r2SCAN run on V8Zn16Bi7YO48 (space group P1) finished: G = 35 GPa, E = 92 GPa
r2SCAN+rVV10 run on WNa3KO5 (space group C2/m) finished: magnetization M = 0.00 μ_B/atom
G0W0 with spin-orbit coupling run on Zn2GeSe4 (space group I-42m) finished: calculated energy gap = 2.76 eV
r2SCAN run on L12 Pt3Co (1 1 1) surface finished: surface formation energy = 1.73 J/m2
r2SCAN run on Zr4ScN5 (space group I4/m) finished: magnetization M = 0.00 μ_B/atom
r2SCAN+rVV10 run on Cd2HgTe2Se (1 1 0) surface (space group Cmc2_1) finished: surface formation energy = 0.29 J/m2
r2SCAN run on Al6Mg4O13 (space group I-43m) finished: magnetization M = 0.00 μ_B/atom
HSE06 run on MgK4Br6 (space group R-3c) finished: calculated minimum vertical gap between the valence and conduction bands = 5.44 eV
r2SCAN run on HgAg2Ca6 (space group Immm) finished: magnetization M = 0.05 μ_B/atom
r2SCAN+rVV10 run on CaInSb (space group Cmcm) finished: elongation of the equilibrium crystal shape = 1.05, flatness of the minimum-surface-energy crystal shape = 1.27, largest {hkl} Wulff area fraction = 35 %, area-averaged γ of the equilibrium crystal shape (ECS) = 0.67 J/m2, formation energy at a particle size of 5 nm = -0.620 eV per atom, sphericity of the Wulff shape = 0.90
r2SCAN+U run on Mo31O48Se (space group R3) (remark: the magnetic order is undecided) finished: magnetization M = 0.05 μ_B/atom
r2SCAN+rVV10 run on AlCa3As3 (space group Pnma) finished: magnetization M = 0.00 μ_B/atom
r2SCAN run on GaCo10B3 (space group Fm-3m), Si in dilute solid solution finished: Si solution enthalpy = -1.01 eV, Si solution enthalpy at saturation = -0.02 eV, volume change per Si solute atom = -3.1 Å^3
r2SCAN run on HfTiN (space group Cmmm), (021) surface finished: surface formation energy = 2.28 J/m2
r2SCAN+rVV10 run on MoAl15Bi8As8 (space group C2) finished: bulk elastic modulus = 58 GPa
r2SCAN run on Nb2Ta2C3 (space group C2/m) finished: G = 157 GPa, E = 394 GPa
a hydrogen-like model (on r2SCAN+rVV10's band mass) run on Bi3AsTe3 (space group P2_1/m), Cl atom occupying a Te lattice site (Cl_Te) (remark: a hydrogen-like estimate) finished: HSE06 trap depth of the deepest defect level, relative to the nearest band edge = 0.00 eV, HSE06 depth of the Cl donor level below the CBM = 0.00 eV
r2SCAN run on Zr4C3 (space group C2/m), Pb in dilute solid solution finished: Pb solution enthalpy = 3.33 eV, Pb solution enthalpy at saturation = 4.28 eV, volume change per Pb solute atom = 26.0 Å^3
r2SCAN+U+rVV10 run on GaVO4 (space group Cmcm) finished: V/N = 11.3 Å^3/atom
r2SCAN+rVV10 run on stannite-type ZnCu2SiTe4 (0 0 1) surface (remark: about 0.3 eV more on a face of like energy) finished: depth of the conduction band minimum below the vacuum level in semilocal DFT = 3.97 eV, depth of the valence band maximum below the vacuum level in semilocal DFT = 4.46 eV
r2SCAN+rVV10 run on Bi4GeSe4 (space group P-3m1) finished: bulk elastic modulus = 38 GPa
r2SCANh run on InZn26S27 (space group F-43m) finished: theoretical density = 4.13 g/cc, formation energy with respect to competing phases = 33 meV per atom
HSE06 run on CoCrO4 (space group Cmcm) finished: V/N = 12.1 Å^3/atom; vs experiment: volume 11.92 Å³/atom (diffraction)
r2SCAN run on PbBe15Si16As32 (space group I-4) finished: formation energy per atom = -0.24 eV per atom
r2SCAN+rVV10 run on Pt2PdSb2 (space group R-3m) finished: magnetization M = 0.00 μ_B/atom
r2SCAN run on D019 Rh3Mo finished: G = 142 GPa, E = 367 GPa
r2SCAN run on Ta8Sr20O39 (space group P1) finished: bulk elastic modulus = 109 GPa
r2SCAN+rVV10 run on parkerite (Bi2Ni3S2) finished: theoretical density = 8.67 g/cc, formation energy with respect to competing phases = -19 meV per atom, cohesive energy per atom = 4.05 eV per atom, electronic DOS g(EF) = 0.29 per eV per atom; vs experiment: Bi2Ni3S2 (parkerite, Pmc21): density 8.4 g/cm³
r2SCAN run on MoN (space group P6_3/mmc) finished: bulk elastic modulus = 372 GPa; vs experiment: MoN (δ, hexagonal): bulk modulus 345 GPa
PET-OMATPES scaled to r2SCAN, in a cluster expansion on structures that the potential relaxed and DFT didn't run on Heusler Co2NbAl (space group Fm-3m), pair: Al Nb (remark: or higher) finished: order–disorder transition temperature from an MLIP-based cluster expansion scaled to DFT = 4000 K, temperature of complete disorder from a cluster expansion fitted to a machine-learned potential and scaled to DFT = 4000 K
r2SCAN run on Cu19Ge (space group P4/mmm), (115) surface finished: WF = 4.83 eV
RPA on RPBE's orbitals, for r2SCAN's lowest face run on Ga4RhNi3 (space group R3) finished: RPA surface energy = 1.65 J/m2